DFT results

Task: estimate the HSE12s result for SnP (Cmc2₁, orthorhombic).
Answer: computed energy band gap 1.21 eV

Q: What does evGW0@r2SCAN give for C2H12F6N2Si (C2/c) (at 3 GPa)?
A: The computed energy band gap is 11.81 eV.

Task: estimate the HSE06 result for Mg₂Pb₂P₃As (C2, monoclinic).
Answer: computed energy band gap 0.92 eV

Task: estimate the HSE06 result for InCuO (P2₁/m, monoclinic).
Answer: computed energy band gap 0.00 eV

Task: estimate the HSE06 result for InSnO3 (P-31m).
Answer: computed energy band gap 2.20 eV

Task: estimate the r2SCAN+rVV10 result for V₆ReMn (Cmmm, orthorhombic).
Answer: computed energy band gap 0.00 eV

Task: estimate the PBEsol result for NbAu₂ (P6/mmm, hexagonal) (+2% biaxial strain parallel to (0001)).
Answer: computed energy band gap 0.00 eV

Q: What does HSE06+D3 give for bromoform (CHBr3) (P63)?
A: The computed energy band gap is 5.23 eV.

Q: What does r2SCAN+D3(BJ) give for Cl (C2/m, monoclinic) (remark: doubtful)?
A: The computed energy band gap is 1.85 eV.

In the lab, ScVO4 (I41/amd) shows an optical gap of 3.49 eV (77 K, lowest band of the luminescence excitation spectrum).
Task: estimate the B1WC result for zircon-type ScVO₄.
Answer: computed energy band gap 4.08 eV

Task: estimate the HSE06 result for MgHg₃S₂TeSe (Pm, monoclinic).
Answer: computed energy band gap 0.44 eV

Task: estimate the PBEsol result for MgHfNi₄ (F4̄3m, cubic) (-1.2% biaxial strain parallel to (001)).
Answer: computed energy band gap 0.00 eV

Q: What does PBEsol give for BAlAs2 (P3m1)?
A: The computed energy band gap is 0.00 eV.

As measured, unstrained Nb2AlC (P63/mmc) has a band gap of 0 eV (a metal, no gap).
Task: estimate the PBEsol result for 211 MAX phase Nb₂AlC (shear strain of +3.6% between the [11̄00] and [112̄0] directions).
Answer: computed energy band gap 0.00 eV

Q: What does PBEsol+DMFT give for Sc2TaFe2 (Cmmm)?
A: The computed energy band gap is 0.00 eV.

Task: estimate the rev-vdW-DF2 result for HfZr₃Pb₂As₂ (P3m1, trigonal).
Answer: computed energy band gap 0.00 eV

Q: What does GW (G0W0 from PBEsol) give for InGaAl₈As₄P₆ (Pm, monoclinic) (-0.75% biaxial strain parallel to (001))?
A: The computed energy band gap is 1.82 eV.

Q: What does TM give for Hg2CuTi-type Mn₂CoGe (+3.6% strain applied along the [110] axis) (remark: doubtful)?
A: The computed energy band gap is 0.00 eV.

Task: estimate the B3LYP result for Cd₂Mg₆S₅Te₃ (P3m1, trigonal) (+1% biaxial strain parallel to (0001)).
Answer: computed energy band gap 1.80 eV

In experiments on Cd0.25Zn0.75O (alloy, P63mc), the band gap is 2.46 eV (film, near-band-edge luminescence).
Q: What does HSE06 give for ordered Cd₀.₂₅Zn₀.₇₅O (R3̄m, rhombohedral) (under biaxial strain of +2% in the (0001) plane, other dimensions fixed)?
A: The computed energy band gap is 1.73 eV.

Q: What does HSE12s give for MnPt3Ni4 (P4/mmm) (remark: not the ground state)?
A: The computed energy band gap is 0.00 eV.

Task: estimate the HSE06 result for In5AlP4Sb2 (Cm) (+1% uniaxial strain along [010], other dimensions held).
Answer: computed energy band gap 0.46 eV

Task: estimate the HSE06+D3(BJ) result for TaSn₄S₆Se₄ (P3m1, trigonal).
Answer: computed energy band gap 0.00 eV

As measured, unstrained AlN (zincblende, F-43m) has a band gap of 5.34 eV.
Task: estimate the PBEsol result for AlN (F-43m) (+3% shear strain between [110] and [001]).
Answer: computed energy band gap 3.04 eV